According to r2SCAN+SOC, Hf_Zr in ZrMnFeP2 [I-4m2, tetragonal] (1 in every 5 substituted) has a substitution energy of 0.34 eV.

At the CHGNet 0.3.0 (machine-learned potential) level, MoW2Al3O12 [C2/m, monoclinic] shows a cell volume per atom of 10.6 Å^3/atom.

At the DFT-PBEsol level, Lu_Ca in perovskite calcium titanium oxide [Pnma, orthorhombic] (1 in every 8 substituted) shows a calculated largest energy gap near the Fermi level of 2.632 eV and a calculated HOMO-LUMO gap of 0.000 eV. As measured, undoped CaTiO3 (Pnma) has a band gap of 3.51 eV (powder, 295 K, UV-vis).

According to DFT-PBEsol, v_Te (q = 0) (site 1 of 2) in CsCrTe2 [R3m, rhombohedral] (28-atom simulation cell) has a total magnetic moment per cell of 23 μ_B and a largest single-site spin moment (m_max) of 3.465 μ_B.

At the DFT-r2SCAN level, Al_Ni in MoRu2Ni [P4/mmm, tetragonal] (1 in every 8 substituted) shows a density of states N(E) averaged over approximately E_F ± 0.4 eV of 0.810 states/eV per atom.

At the r2SCAN+SOC level, the (110) surface plane of MgTi2Nb [P4/mmm, tetragonal] (4.7-Å-thick slab) shows a surface formation energy of 1.67 J/m2.

According to r2SCAN+D3(BJ), a sheet of 1T-SnSSe (5-layer) has a mean NN distance of 2.627 Å, a vertical distance between the top and bottom atoms of 27.45 Å and an avg. interlayer spacing of 6.101 Å.

According to DFT-PBEsol, the (110) surface plane of ScHfCu [I4mm, tetragonal] (6.7-Å-thick slab) has a surface formation energy of 1.54 J/m2.

At the DFT-r2SCAN level, In3GaAs2Sb2 [Pmm2] shows a lattice constant a of 4.394 Å, a unit cell dimension b of 4.410 Å, a c-axis lattice parameter of 12.48 Å, a ρ of 5.544 g/cm3, a mean NN distance of 2.669 Å and an average distance d_avg from Sb to the 4 nearest atoms of 2.763 Å.

At the BEEF-vdW level, the (010) surface plane of Mg2Y3Au3Zn [Amm2, orthorhombic] (19.5-Å-thick slab) shows a calculated band gap E_g of 0.00 eV.

At the r2SCAN+D3(BJ)-ATM level, Bi_Sn (q = 0) (site 1 of 2) in Pd12Sn3Bi [P4/mmm, tetragonal] (32 atoms per supercell, pure elements as reference) shows a defect formation enthalpy ΔH_f of 1.23 eV.

At the DFT-r2SCAN level, Ga substituting for Sn in SnZnCrSe4 [Imma] (1 in 4) shows a substitution energy of -0.79 eV.

According to BLYP, the (001) surface of VB3 [C2/m] (11.0 Å film) (remark: doubtful: it includes the strain energy of another functional's geometry) has a surface formation energy of 2.67 J/m2.

According to DFT-HSE06, FrPbBi [Imm2] has a lattice constant a of 7.275 Å, a unit cell dimension b of 7.481 Å, a c-axis lattice parameter of 10.43 Å, a ρ of 7.479 g/cm3, a mean NN distance of 3.467 Å and a minimum distance between any two atoms of 3.020 Å.

According to DFT-r2SCAN, the (101) surface plane of Au2ZnAt4 [I-42m, tetragonal] (17.1-Å-thick slab) (remark: doubtful: it includes the strain energy of another functional's geometry) has a surface formation energy of 0.06 J/m2.

At the DFT-HSE06 level, the (101) surface of TaRh [P4/mmm] (18.2 Å film) shows a calculated band gap E_g of 0.00 eV. When bulk TaRh (phase not stated) is measured, the band gap is 0 eV (a metal, no gap).

At the BLYP level, CaZnPH [P6_3mc, hexagonal] shows a harmonic mean of the directional hole effective masses of 0.416 m₀.

At the DFT-r2SCAN level, La2AsTe [R-3m, rhombohedral] shows a cell volume per atom of 32.0 Å^3/atom.

According to PET-MAD-S 1.6 (machine-learned potential), B substituting for C in Hf2TlC [P63/mmc] (1 in 8) has a substitution energy of 1.09 eV.

At the DFT-r2SCAN level, the (100) surface plane of Ni3GeSe4 [I-42m, tetragonal] (8.1-Å-thick slab) shows a density of states N(E) averaged over approximately E_F ± 0.2 eV of 0.682 states/eV per atom.

At the GW (G₀W₀@r2SCAN) level, the (100) surface plane of RbSrCl2Br [P4/mbm, tetragonal] (11.4-Å-thick slab) shows a calculated band gap E_g of 7.63 eV.

According to r2SCAN+rVV10, Zn2AlTe4 [P-42m, tetragonal] has a density of states N(E) averaged over approximately E_F ± 0.4 eV of 0.525 states/eV per atom.

At the DFT-r2SCAN level, O_B in Fe5Al3B2 [P4/mbm, tetragonal] (dopant: O, 25%) shows a density of states N(E) averaged over approximately E_F ± 0.4 eV of 0.523 states/eV per atom, a degree of spin polarisation around E_F of -39.87 %, a total magnetic moment per cell of 17.03 μ_B and a largest single-site spin moment (m_max) of 2.954 μ_B.

According to r2SCAN+rVV10, the (0001) surface plane of Co2Sn3 [P6_3/mmc, hexagonal] (12.6-Å-thick slab) has a work function of 4.34 eV.